Computed values

We ran PBEsol on Br5 I1 In1 Na2 Sb1 (space group No. 1) and found that its polycrystalline longitudinal sound velocity is 2.388 km s⁻¹, its shear sound speed (polycrystalline) is 1.113 km s⁻¹ and its Debye characteristic temperature from elastic data is 115.4 K.

We ran PBEsol on ordered Mg0.25Cd0.25Zn0.5 (space group No. 65) and found that its polycrystalline longitudinal sound velocity is 3.613 km s⁻¹, its shear sound speed (polycrystalline) is 1.618 km s⁻¹ and its Debye characteristic temperature from elastic data is 209.1 K.

When Pd1 Sn2 (space group No. 225) is calculated with PET-OMAD-S (machine-learned potential), the polycrystalline longitudinal sound velocity is 3.536 km s⁻¹, the shear sound speed (polycrystalline) is 1.304 km s⁻¹ and the Debye characteristic temperature from elastic data is 156.5 K. In the lab, Pd1 Sn2 (tetragonal, I41/acd) shows a Debye temperature of 172.2 K (calorimetric, low-temperature heat capacity).

When half-Heusler HfIrAs is calculated with PET-OMat-S (machine-learned potential), the polycrystalline longitudinal sound velocity is 4.399 km s⁻¹, the shear sound speed (polycrystalline) is 2.100 km s⁻¹ and the Debye characteristic temperature from elastic data is 262.4 K.

When La4 Ni1 Pt3 Zn2 (space group No. 8) is calculated with r2SCAN, the polycrystalline longitudinal sound velocity is 3.548 km s⁻¹, the shear sound speed (polycrystalline) is 1.595 km s⁻¹ and the Debye characteristic temperature from elastic data is 190.4 K.

We ran PET-OMAD-S (machine-learned potential) on rock-salt HfN (space group Fm-3m) and found that its polycrystalline longitudinal sound velocity is 5.822 km s⁻¹, its shear sound speed (polycrystalline) is 3.369 km s⁻¹ and its Debye characteristic temperature from elastic data is 495.1 K. In the lab, it shows a Debye temperature of 291 K (NaCl type, 298 K, diffraction, X-ray Debye-Waller factors).

When ordered In0.2Ga0.8P (space group No. 44) is calculated with PBEsol, the polycrystalline longitudinal sound velocity is 5.769 km s⁻¹, the shear sound speed (polycrystalline) is 3.319 km s⁻¹ and the Debye characteristic temperature from elastic data is 397.2 K.

We ran PBEsol on Co2 Ir1 Zn1 (space group No. 123) and found that its polycrystalline longitudinal sound velocity is 4.928 km s⁻¹, its shear sound speed (polycrystalline) is 2.345 km s⁻¹ and its Debye characteristic temperature from elastic data is 342.0 K.

We ran MACE-MPA-0 (machine-learned potential) on ordered WGe0.5Si0.5 (space group No. 225) and found that its polycrystalline longitudinal sound velocity is 4.840 km s⁻¹, its shear sound speed (polycrystalline) is 1.864 km s⁻¹ and its Debye characteristic temperature from elastic data is 255.4 K.

We ran PBEsol on Ga1 La2 Si3 (space group No. 25) and found that its polycrystalline longitudinal sound velocity is 4.991 km s⁻¹, its shear sound speed (polycrystalline) is 2.721 km s⁻¹ and its Debye characteristic temperature from elastic data is 325.8 K.

We ran MACE-MPA-0 (machine-learned potential) on Ni1 Rh1 W6 (space group No. 200) and found that its polycrystalline longitudinal sound velocity is 4.935 km s⁻¹, its shear sound speed (polycrystalline) is 2.452 km s⁻¹ and its Debye characteristic temperature from elastic data is 332.3 K.

We ran PBEsol on Ir2 O8 Ta1 V1 (space group No. 71) and found that its polycrystalline longitudinal sound velocity is 6.393 km s⁻¹, its shear sound speed (polycrystalline) is 3.111 km s⁻¹ and its Debye characteristic temperature from elastic data is 472.6 K.

When As3 B4 P1 (space group No. 8) is calculated with PET-OMAD-S (machine-learned potential), the polycrystalline longitudinal sound velocity is 7.760 km s⁻¹, the shear sound speed (polycrystalline) is 4.836 km s⁻¹ and the Debye characteristic temperature from elastic data is 672.9 K.

We ran EAM (force field) on Ag1 Cu4 Ta1 (space group No. 216) and found that its polycrystalline longitudinal sound velocity is 4.218 km s⁻¹, its shear sound speed (polycrystalline) is 2.172 km s⁻¹ and its Debye characteristic temperature from elastic data is 303.3 K.

When Hf3Zr3As3PN2 (space group Cm) is calculated with PBEsol, the polycrystalline longitudinal sound velocity is 5.759 km s⁻¹, the shear sound speed (polycrystalline) is 3.384 km s⁻¹ and the Debye characteristic temperature from elastic data is 440.4 K.

When Ni3 Pd1 V8 (space group No. 12) is calculated with PBEsol, the polycrystalline longitudinal sound velocity is 6.304 km s⁻¹, the shear sound speed (polycrystalline) is 3.010 km s⁻¹ and the Debye characteristic temperature from elastic data is 436.3 K.

We ran PBEsol on Nb3 Pt4 Zn1 (space group No. 139) and found that its polycrystalline longitudinal sound velocity is 5.047 km s⁻¹, its shear sound speed (polycrystalline) is 2.659 km s⁻¹ and its Debye characteristic temperature from elastic data is 354.6 K.

When Au1 Fe4 Zr1 (space group No. 216) is calculated with MACE-MPA-0 (machine-learned potential), the polycrystalline longitudinal sound velocity is 5.280 km s⁻¹, the shear sound speed (polycrystalline) is 2.767 km s⁻¹ and the Debye characteristic temperature from elastic data is 380.5 K.

We ran PBEsol on Ba2 Mn1 O3 (space group No. 71) and found that its polycrystalline longitudinal sound velocity is 4.840 km s⁻¹, its shear sound speed (polycrystalline) is 2.630 km s⁻¹ and its Debye characteristic temperature from elastic data is 342.8 K.

When MgHgSn2AsP3 (space group P1) is calculated with PBEsol, the polycrystalline longitudinal sound velocity is 4.319 km s⁻¹, the shear sound speed (polycrystalline) is 2.272 km s⁻¹ and the Debye characteristic temperature from elastic data is 256.7 K.

We ran PBEsol on C2 Nb1 Ti3 (space group No. 6) and found that its polycrystalline longitudinal sound velocity is 6.564 km s⁻¹, its shear sound speed (polycrystalline) is 3.124 km s⁻¹ and its Debye characteristic temperature from elastic data is 444.0 K.

We ran PBEsol on In4BiSb3S12 (space group Pm) and found that its polycrystalline longitudinal sound velocity is 3.438 km s⁻¹, its shear sound speed (polycrystalline) is 1.860 km s⁻¹ and its Debye characteristic temperature from elastic data is 216.4 K.

When Li1 Mg3 Pt4 Sc4 (space group No. 2) is calculated with PBEsol, the polycrystalline longitudinal sound velocity is 4.349 km s⁻¹, the shear sound speed (polycrystalline) is 2.136 km s⁻¹ and the Debye characteristic temperature from elastic data is 273.1 K.

When MgBe3Se4 (space group P-43m) is calculated with LDA, the polycrystalline longitudinal sound velocity is 5.445 km s⁻¹, the shear sound speed (polycrystalline) is 2.962 km s⁻¹ and the Debye characteristic temperature from elastic data is 371.2 K.